DFT results

rock-salt KBr (at 1 gigapascals) was studied in PBE+D3, where its calculated direct band gap equals 4.421 eV. Measurements on KBr (NaCl structure, Fm-3m) at ambient pressure find a band gap of 7.5 eV (approximate value). 2H-CuInO2 [P63/mmc] (+3.6% shear strain between [11-20] and [0001]) was studied in GW (G0W0@PBE), where its calculated direct band gap equals 1.641 eV. olivine-type MgAl₂S₄ (+0.75% equibiaxial strain in (010)) was studied in HSE06@PBE, where its calculated direct band gap equals 4.032 eV. In the lab, unstrained MgAl2S4 (Pnma) shows a band gap of 4.33 eV (single crystal, 13 K, optical absorption). AgCuO [Cmme] (+2% uniaxial strain along [001]) was studied in GW (G0W0@LDA) (remark: doubtful: the step to a band edge, which was taken from another method's bands, may not hold here), where its calculated direct band gap equals 0.955 eV. Within HSE06@PBE, ordered Ge₁.₅Sn₁.₅N₄ [Imm2] is found to have a calculated direct band gap of 1.251 eV. Within GW (G0W0@PBE), ScAlO3 [Cm] is found to have a calculated direct band gap of 6.743 eV. ScGe₂SbTe₅ [P3m1] (-3% equibiaxial strain in (0001)) was studied in GW (G0W0@PBE), where its calculated direct band gap equals 0.523 eV. rock-salt LiBr [Fm-3m] was studied in GW (G0W0@PBE), where its calculated direct band gap equals 7.401 eV. In the lab, it shows a band gap of 7.6 eV. anhydrite (CaSO₄) (-0.5% equibiaxial strain in (100)) was studied in HSE06@PBE, where its calculated direct band gap equals 8.678 eV. A 2D sheet of AlIn₄GaSe₆ was studied in HSE06@PBE, where its calculated direct band gap equals 2.290 eV. CdCl₂ [Fm-3m] was studied in GW (G0W0@PBE), where its calculated direct band gap equals 3.933 eV. Experiment gives CdCl2 (R-3m) a band gap of 6.4 eV (single crystal, near-normal-incidence reflectance). Within HSE06 hybrid DFT, a 2D sheet of ordered GeS₀.₅Se₀.₅ (uniaxially strained by +4% along a shortest lattice vector, transverse dimensions unchanged) is found to have a calculated direct band gap of 1.652 eV. Within HSE06 hybrid DFT, ordered PbS₀.₂Se₀.₄Te₀.₄ [R3m] (-1.2% equibiaxial strain in (0001)) is found to have a calculated direct band gap of 0.792 eV. Within PBE0@PBE, ordered Ge₀.₃₁₂₅Si₀.₆₈₇₅ [Pm] (+1% equibiaxial strain in (001)) is found to have a calculated direct band gap of 1.730 eV. Within rSCAN, w-BN [P63mc] is found to have a calculated direct band gap of 9.009 eV. As measured, BN (hexagonal (layered), P63/mmc) has a smallest direct gap of 6.42 eV (film, 300 K, photocurrent excitation spectroscopy). ordered Sn₀.₅Ge₀.₅Te [C2/m] was studied in GGA-PBEsol (remark: doubtful: the gap is so narrow that the bands may be crossed or inverted), where its calculated direct band gap equals 0.159 eV. Within GGA-PBE, Mg₆ZnS₇ [R-3m] is found to have a calculated direct band gap of 2.275 eV. Within PBE0@PBE, ordered W₀.₇₅Mo₀.₂₅O₃ [Pmm2] (under uniaxial strain of +0.8% in the [010] direction) is found to have a calculated direct band gap of 2.603 eV. Within HSE06 hybrid DFT, cubic perovskite PbSnO₃ [Pm-3m] is found to have a calculated direct band gap of 4.465 eV. In the lab, PbSnO3 (Fd-3m) shows a band gap of 2.8 eV (powder, UV-vis diffuse reflectance). A 2D sheet of YInTe₂Cl₂ (biaxial in-plane strain ε = +2.4%) was studied in GLLB-SC, where its calculated direct band gap equals 3.249 eV. Within SCAN, In₃NPAs [Imm2] (shear strain of +6.75% between the [010] and [001] directions) (remark: doubtful: the gap is so narrow that the bands may be crossed or inverted) is found to have a calculated direct band gap of 0.033 eV. Within GLLB-SC, KBaTiBiO₆ [F-43m] (at 12 gigapascals) is found to have a calculated direct band gap of 2.638 eV. Within r2SCAN meta-GGA, Li₂SrSnS₄ [I-42m] is found to have a calculated direct band gap of 2.979 eV. Experimentally, Li2SrSnS4 (I-42m) has a band gap of 3.1 eV (powder, optical absorption edge). Within r2SCAN meta-GGA, a 2D sheet of ZrSSe (biaxial in-plane strain ε = +1%) is found to have a calculated direct band gap of 1.577 eV. Within PBEsol0, ordered CdSn₀.₅Ge₀.₅O₃ [R3] (in the Zn₂SnGeO₆ lattice) is found to have a calculated direct band gap of 4.087 eV. Within HSE06 hybrid DFT, O2-LiCoO₂ is found to have a calculated direct band gap of 4.274 eV. ordered Ga₄Sn₀.₅Ge₀.₅O₈ [P-1] ((010) plane strained biaxially by -3%, remaining dimensions unchanged) was studied in SCAN, where its calculated direct band gap equals 3.280 eV. Within DFT-LDA, a 2D sheet of ordered In₀.₅Ga₀.₅S is found to have a calculated direct band gap of 2.307 eV. ordered GaP₀.₂₅As₀.₇₅ [P-4m2] was studied in GW (G0W0@PBE), where its calculated direct band gap equals 1.567 eV. Experimentally, GaP0.25As0.75 (alloy, F-43m) has a band gap of 1.72 eV (film, photoluminescence). CdPtH₆ [R-3] (at 6 gigapascals) was studied in GW (G0W0@PBEsol), where its calculated direct band gap equals 3.091 eV. Within HSE06@PBE, chloromagnesite (MgCl₂) (at 2 gigapascals) is found to have a calculated direct band gap of 7.027 eV. In experiments on MgCl2 (R-3m) at ambient pressure, the band gap is 9.2 eV. Within HSE06@PBE, Ca₆PSbCl₆ [P4/mmm] (in the Ca₆PAsCl₆ lattice) is found to have a calculated direct band gap of 2.660 eV.